Task: estimate the PBEsol result for Pb₇S₂Se₅ in R3̄m.
Answer: V/N 28.2 Å^3/atom

Task: estimate the PBEsol result for PdCuAuBi in F4̄3m (under 5 GPa pressure).
Answer: V/N 16.8 Å^3/atom

Q: What does PBE give for rock-salt HfC in Fm-3m (-3% uniaxial strain along [001])?
A: The V/N is 12.4 Å^3/atom.

Q: What does MACE-MPA-0 (machine-learned potential) give for B₂NP in P3m1 (uniaxial strain ε = -1% along [11̄00])?
A: The V/N is 9.0 Å^3/atom.

Task: estimate the PET-MAD-S 1.6 (machine-learned potential) result for Zr₃Ge₃N₈ in R3 ((0001) in-plane biaxial strain of -1%).
Answer: V/N 12.4 Å^3/atom

Task: estimate the PBE result for Sr₃Hf₂NbO₉ in P4/mmm.
Answer: V/N 13.9 Å^3/atom

Task: estimate the LDA result for CdZnSe₂ in R3m.
Answer: V/N 24.4 Å^3/atom

Q: What does SevenNet-l3i5 (machine-learned potential) give for copper gallium oxide (CuGaO₂) in R3m ((101̄0) in-plane biaxial strain of -1.2%)?
A: The V/N is 12.3 Å^3/atom.
In the lab, unstrained CuGaO2 (R-3m) shows a volume of 11.32 Å³/atom (diffraction).

Q: What does PET-OMat-S (machine-learned potential) give for Hf₆MoGa₂ in P6̄2m?
A: The V/N is 20.3 Å^3/atom.

Q: What does SevenNet-0 (machine-learned potential) give for Zr₂TiN₃ in P2₁/m ((010) in-plane biaxial strain of -1%)?
A: The V/N is 11.4 Å^3/atom.

Q: What does PBE give for SbPbPO₆ in P312?
A: The V/N is 13.4 Å^3/atom.

Task: estimate the PBEsol result for Bi₂TiAlO₆ in P4/mmm (under 3 GPa pressure).
Answer: V/N 11.3 Å^3/atom

Task: estimate the PET-MAD-S 1.6 (machine-learned potential) result for wurtzite CdS in P63mc (started as wurtzite).
Answer: V/N 25.4 Å^3/atom
In experiments on it, the volume is 25.12 Å³/atom (diffraction).

Task: estimate the MACE-MPA-0+D3(BJ) (machine-learned potential) result for InGaN2 in R3m.
Answer: V/N 13.5 Å^3/atom

Task: estimate the SevenNet-0 (machine-learned potential) result for Er₂CuAl₃ in R3̄m (uniaxial strain ε = +1.6% along [0001]).
Answer: V/N 19.0 Å^3/atom

Task: estimate the PBEsol result for ZrWGe2 in Pmmn.
Answer: V/N 16.6 Å^3/atom

Task: estimate the PBE result for IrCu₂Al₃ in Fmm2.
Answer: V/N 14.3 Å^3/atom

Q: What does PET-MAD-S 1.6+D3(BJ) (machine-learned potential) give for InSbSeTe₂ in R3m ((0001) in-plane biaxial strain of -4.5%)?
A: The V/N is 28.3 Å^3/atom.

Q: What does r2SCAN give for Co₂IrPd₂Si₅ in P4mm (under 3 GPa pressure)?
A: The V/N is 12.2 Å^3/atom.

Q: What does r2SCAN+D3(BJ)-ATM give for CdMg₃Te₄ in P4̄m2?
A: The V/N is 33.7 Å^3/atom.

Q: What does PBEsol give for InTaN₂O in C2/m?
A: The V/N is 12.1 Å^3/atom.

Task: estimate the PET-OMAD-S (machine-learned potential) result for SnHgSeTe in R3m.
Answer: V/N 26.4 Å^3/atom

Q: What does PBE+U give for Sr₃InFeO₆ in R3̄c?
A: The V/N is 14.4 Å^3/atom.

Q: What does PBE give for silver (Ag) in Fm3̄m?
A: The V/N is 17.9 Å^3/atom.
Experiment gives Ag (Fm-3m) a volume of 17.05 Å³/atom (293 K, diffraction).